CsTiSe$_{2}$ (#15), (100) in-plane biaxial strain of -3% | PET-OMat-S (machine-learned potential) | volume: 36.3 Å³/atom
C$_{2}$H$_{6}$Br$_{2}$SSe (#14) | HSE06+D3(BJ) | volume: 14.7 Å³/atom [measured: volume 14.88 Å³/atom (100 K, diffraction)]
PtCo$_{2}$Pd (#156) | EAM (force field) | volume: 13.1 Å³/atom
Ta8Co3NiAl12 (R-3m), at 2.5 GPa | PET-OMat-S (machine-learned potential) | volume: 14.5 Å³/atom